Calculated properties

With r2SCAN+U, we obtain for the (001) surface of Ti3O5 (C2/m) (ending in O over Ti, from the bulk band edges) an ionisation energy of 5.0 eV.
Calculations on the (011) surface of K3NbS4 (Pnma) (ending in S over S, from the bulk band edges) with HSE06 hybrid DFT yield an ionisation energy of 6.3 eV.
Calculations on the (0001) surface of Ca6GaN5 (P63/mcm) (ending in half a plane of Ca over GaN3, from the bulk band edges) with r2SCAN meta-GGA (remark: The ionisation energy lies outside the usual range, so it may be wrong) yield an ionisation energy of 1.7 eV.
With r2SCAN+U, we obtain for the (010) kotoite-type nickel orthoborate surface (O termination above a half-occupied layer of B, 2 O and 3 Ni, from the bulk band edges) an ionisation energy of 8.2 eV.
Calculations on the (21-34) La$_3$BiO$_6$ surface (R-3) (LaO$_2$ termination above La, from the bulk band edges) with HSE06 hybrid DFT yield an ionisation energy of 4.1 eV.
With r2SCAN meta-GGA, we obtain for the (001) Zn$_2$SnSiAs$_4$ surface (I-4) (a half-occupied layer of As termination above ZnSn, from the bulk band edges) an ionisation energy of 5.1 eV.
Calculations on the (101) Ag$_2$GaBS$_4$ surface (I-4) (S termination above B, from the bulk band edges) with r2SCAN meta-GGA yield an ionisation energy of 6.1 eV.
With HSE06 hybrid DFT, we obtain for the (11-1) surface of Ba2LaMoO6 (C2/m) (ending in O over Ba, from the bulk band edges) an ionisation energy of 2.5 eV.
Calculations on the (100) HfSi$_2$O$_6$ surface (C2/c) (2 O termination above Si and O, from the bulk band edges) with HSE06 hybrid DFT yield an ionisation energy of 9.7 eV.
Calculations on the (010) Cs$_4$Zn$_3$F$_{10}$ surface (Cmce) (CsF termination above Zn, from the bulk band edges) with r2SCAN meta-GGA yield an ionisation energy of 6.0 eV.
Calculations on the (10-10) Sr$_3$Te$_2$S surface (P-3m1) (Sr (out of SrTe) termination above Te (out of SrTe) and SrS, from the bulk band edges) with HSE06 hybrid DFT yield an ionisation energy of 3.1 eV.
Calculations on the (110) In$_7$GaP$_8$ surface (F-43m) (P termination above In$_4$P$_2$, from the bulk band edges) with r2SCAN+rVV10 yield an ionisation energy of 5.4 eV.
With r2SCAN meta-GGA, we obtain for the (110) cubic rubidium hexafluorotitanate surface (2 F termination above Rb$_2$TiF$_2$, from the bulk band edges) an ionisation energy of 9.2 eV.
Calculations on the (02-21) Mn$_3$WO$_6$ surface (R-3) (O termination above W, from the bulk band edges) with r2SCAN+U yield an ionisation energy of 5.2 eV.
Calculations on the (011) surface of AgGaSeS (I212121) (ending in Ag over Se, from the bulk band edges) with HSE06 hybrid DFT yield an ionisation energy of 6.0 eV.
Calculations on BaLaAlTe4(001) (P2_1/m, #11) (terminated by Ba over Te, from the bulk band edges) with HSE06 hybrid DFT yield an ionisation energy of 3.3 eV.
Calculations on the (001) surface plane of Zn$_2$O(SO$_4$) (C2/m) (O termination above S, from the bulk band edges) with r2SCAN meta-GGA yield an ionisation energy of 8.6 eV.
With r2SCAN+U, we obtain for the (110) surface of MgFeF4 (Cmmm) (ending in F over Fe, from the bulk band edges) an ionisation energy of 6.7 eV.
Measurements on Sb2Se3 (orthorhombic, Pbnm setting, Pnma) find an ionisation energy of 5.13 eV ((100) face, XPS valence band edge and secondary electron cut-off). Calculations on the (0001) surface of rhombohedral Sb2Se3 (R-3m) (ending in Se over Sb, from the bulk band edges) with r2SCAN+rVV10 yield an ionisation energy of 5.1 eV.
Calculations on the (010) γ-tellurium dioxide surface (Te termination above O, from the bulk band edges) with r2SCAN meta-GGA yield an ionisation energy of 5.9 eV.
With r2SCAN meta-GGA, we obtain for the (30-1) surface of Mg2Si2As3P (C2) (ending in As over Mg2Si2AsP, from the bulk band edges) an ionisation energy of 5.5 eV.
With HSE06 hybrid DFT, we obtain for the (101) surface of NaTbP2S6 (P-1) (ending in 2 S over S, from the bulk band edges) (remark: 4f levels left out) an ionisation energy of 6.7 eV.
With HSE06 hybrid DFT, we obtain for the (103) AgCuCdSiSe$_4$ surface (I-4) (Se termination above Si, from the bulk band edges) an ionisation energy of 5.8 eV.
With r2SCAN meta-GGA, we obtain for the (001) Ag$_3$SbF$_{12}$ surface (P-1) (F termination above F and F, from the bulk band edges) an ionisation energy of 8.8 eV.